Calculated properties

HSEsol predicts that Na2Se2 (P63/mmc) has an atomic volume of 25 Å3/atom.

HSEsol predicts that ZrS$_4$ (P4/nbm) has an atomic volume of 20 Å3/atom.

PBEsol predicts that Ba2CoSi2O7 (P-421m) has an atomic volume of 15 Å3/atom. As measured, it has a volume of 14.85 Å³/atom (293 K, diffraction).

r²SCAN predicts that HfU$_2$ (P6/mmm) (spin-unpolarized) has an atomic volume of 20 Å3/atom.

HSE06+D3 gives HgPb$_2$O$_2$Cl$_2$ (C2/m) an atomic volume of 21 Å3/atom.

r²SCAN gives TiUO$_4$ (C2/c) an atomic volume of 12 Å3/atom.

r²SCAN+rVV10 gives ErLiTe$_2$ (R$\bar{3}$m) an atomic volume of 28 Å3/atom.

r²SCAN+rVV10 gives Sr2MgO2Cl2 (C2/m) an atomic volume of 20 Å3/atom.